Simulation summary

Experiment gives Sr4Bi3 (I-43d) a = 10.101 Å (diffraction). Calculations on Sr4Bi3 [I-43d] with DFT-PBEsol yield a lattice constant a of 10.04 Å.
With DFT-PBE, we obtain for Si substituting for As in zinc-blende GaAs [F-43m] (1 in 16) a lattice constant a of 5.741 Å, a mean distance from the doped site to its 4 nearest neighbours of 2.410 Å and a change in volume per atom of -0.337 %.
Calculations on a Ti_Hf center in ordered Hf0.5Zr0.5N [P-3m1] (on 1 of 8 sublattice sites) with DFT-PBEsol yield a lattice constant a of 3.130 Å, a lattice constant c of 10.80 Å, a mean distance from the doped site to its 6 nearest neighbours of 2.222 Å and a change in volume per atom of -0.950 %.
With DFT-PBEsol, we obtain for ordered Ba0.5Sr0.5TiO3 [Amm2] a lattice constant a of 7.856 Å, a lattice constant b of 5.594 Å and a lattice constant c of 5.606 Å.
Calculations on Ta2WReS8 [Pmm2] with PBE+D3(BJ) yield a lattice constant a of 3.206 Å, a lattice constant b of 12.00 Å and a lattice constant c of 5.560 Å.
Calculations on ordered Hf0.5Zr0.5SeTe [P2/m] with r2SCAN+D3(BJ) yield a lattice constant a of 6.581 Å, a lattice constant b of 3.874 Å, a lattice constant c of 6.690 Å, a density of 6.658 g/cm³, a mean distance to the nearest neighbour of 2.743 Å and a β of the conventional cell of 93.04 °.
Experimentally, Ag (P63/mmc) has a = 2.886, c = 10 Å (diffraction). Experimentally, Ag (Fm-3m) has a density of 10.5 g/cm³ (pure). Calculations on 4H-metallic silver [P6_3/mmc] with DFT-PBEsol yield a lattice constant a of 2.875 Å, a lattice constant c of 9.343 Å, a density of 10.71 g/cm³, a mean distance to the nearest neighbour of 2.865 Å and a shortest distance between two atoms of 2.865 Å.
With DFT-PBEsol, we obtain for Rh3Te4 [C2/m] a lattice constant a of 12.67 Å, a lattice constant b of 3.999 Å, a lattice constant c of 6.818 Å, a density of 9.071 g/cm³, a mean distance to the nearest neighbour of 2.630 Å and a β of the conventional cell of 119.8 °.
As measured, GaSe (hexagonal) has a density of 5.03 g/cm³ (300 K). Calculations on gallium monoselenide [P-1] with PBE+D3(BJ) yield a lattice constant a of 3.821 Å, a lattice constant b of 5.055 Å, a lattice constant c of 5.524 Å, a density of 5.166 g/cm³, a mean distance to the nearest neighbour of 2.488 Å and a mean distance from Ga to its 4 nearest neighbours of 2.500 Å.
Calculations on MgTbPb [F-43m] with DFT-PBEsol yield a lattice constant a of 6.940 Å, a density of 7.758 g/cm³, a mean distance to the nearest neighbour of 3.005 Å and a mean distance from Mg to its 8 nearest neighbours of 3.005 Å.
With DFT-PBE, we obtain for CuPt-ordered GaP0.5As0.5 a lattice constant a of 3.976 Å and a lattice constant c of 19.49 Å.
Calculations on ordered W0.25Mo0.75S1.25Se0.75 [Pm] with r2SCAN+rVV10 yield a lattice constant a of 5.576 Å, a lattice constant b of 3.224 Å, a lattice constant c of 12.78 Å, a density of 6.281 g/cm³, a mean distance to the nearest neighbour of 2.434 Å and a β of the conventional cell of 90.45 °.
Calculations on an Al_Ge center (site 3 of 3) in ordered NiSi0.25Ge0.75 [Pm] (16.7% Al-doped) with DFT-PBE (remark: doubtful) yield a lattice constant a of 5.363 Å, a lattice constant b of 3.418 Å and a lattice constant c of 5.798 Å.
Calculations on a Sn_Ga center in TlGaSeTe [P-6m2] (on 1 of 8 sublattice sites) with PBE+D3(BJ) yield a lattice constant a of 4.146 Å, a lattice constant c of 16.41 Å, a mean distance from the doped site to its 4 nearest neighbours of 2.801 Å and a change in volume per atom of 1.151 %.
With DFT-r2SCAN, we obtain for an Al_Hg center (next to 1 S and 3 Se) in ordered HgS0.5Se0.5 [P3m1] (on 1 of 16 sublattice sites) a lattice constant a of 4.264 Å, a lattice constant c of 14.01 Å, a mean distance from the doped site to its 4 nearest neighbours of 2.400 Å and a change in volume per atom of -0.691 %.
With DFT-PBEsol, we obtain for a Co_Cu center in fcc copper (on 1 of 27 sublattice sites) (remark: doubtful: the cell may not be fully relaxed) a lattice constant a of 3.553 Å, a mean distance from the doped site to its 12 nearest neighbours of 2.501 Å and a change in volume per atom of -0.498 %.
Calculations on TiMo3C2N2 [P-3m1] with DFT (LDA) yield a lattice constant a of 2.851 Å, a lattice constant c of 11.08 Å, a density of 8.252 g/cm³, a mean distance to the nearest neighbour of 2.142 Å and a shortest distance between two atoms of 2.134 Å.
With DFT-PBEsol, we obtain for ordered Sb2Se1.5Te1.5 [C2/m] a lattice constant a of 19.50 Å, a lattice constant b of 4.147 Å, a lattice constant c of 7.186 Å, a density of 6.370 g/cm³, a mean distance to the nearest neighbour of 2.886 Å and a β of the conventional cell of 96.61 °.
Calculations on a Si_Bi center in a sheet of BiSbS3 (on 1 of 4 sublattice sites) with DFT-PBE yield a lattice constant a of 4.002 Å, a lattice constant b of 7.079 Å, a height between the outermost atoms of 6.543 Å, a mean distance from the doped site to its 6 nearest neighbours of 3.041 Å and a change in area per atom of 3.068 %.
With DFT-PBEsol, we obtain for ordered In0.6Al0.4P0.6As0.4 [Cm] a lattice constant a of 13.58 Å, a lattice constant b of 4.086 Å, a lattice constant c of 10.03 Å, a density of 4.403 g/cm³, a mean distance to the nearest neighbour of 2.443 Å and a β of the conventional cell of 119.7 °.
With DFT-PBEsol, we obtain for In substituting for Sn in MoSnSi [P3212] (1 in 9) a lattice constant a of 4.919 Å, a lattice constant c of 6.963 Å, a mean distance from the doped site to its 10 nearest neighbours of 2.799 Å and a change in volume per atom of 0.025 %.
In the lab, NaH (Fm-3m) shows a = 4.88 Å (rock salt, X-ray diffraction) and a density of 1.36 g/cm³ (298 K). With DFT-PBE, we obtain for NaCl-type sodium hydride a lattice constant a of 4.830 Å, a density of 1.415 g/cm³, a mean distance to the nearest neighbour of 2.415 Å and a shortest distance between two atoms of 2.415 Å.
Calculations on B substituting for C in dolomite CaMgC2O6 [R-3] (1 in 8) with DFT-r2SCAN yield a lattice constant a of 4.821 Å, a lattice constant c of 15.97 Å, a mean distance from the doped site to its 3 nearest neighbours of 1.357 Å and a change in volume per atom of 0.615 %.
With DFT-PBEsol, we obtain for a N_C center (next to 3 Si and 1 Ta) in TaSiC2 [R3m] (on 1 of 14 sublattice sites) a lattice constant a of 3.170 Å, a lattice constant c of 16.64 Å, a mean distance from the doped site to its 4 nearest neighbours of 1.972 Å and a change in volume per atom of -0.814 %.